Calculated properties

Fe(OH)₂Cl (C2/m, No. 12)
functional: r2SCAN+rVV10
volume: 12.0 Å³ per atom

NiIn₂Te₄ (I4/m, No. 87)
functional: r²SCAN
volume: 32.8 Å³ per atom

PdReCl6 (P-31c)
functional: r2SCAN+rVV10
volume: 23.8 Å³ per atom

Cs₂Pd (Pnma, No. 62)
functional: GGA-PBE
volume: 46.4 Å³ per atom

CsNa2Cu3P2 (R-3m)
functional: HSEsol
volume: 21.7 Å³ per atom

KNi₂Ge₂ (I4/mmm, No. 139)
functional: r2SCAN+rVV10
volume: 19.6 Å³ per atom

Zr2Cr3Ni (Cmcm)
functional: r2SCAN+rVV10
volume: 15.7 Å³ per atom

uranium oxysulfide (UOS) (P4/nmm, No. 129)
functional: GGA-PBE
volume: 16.2 Å³ per atom
lab value: volume 16.43 Å³/atom (100 K, diffraction)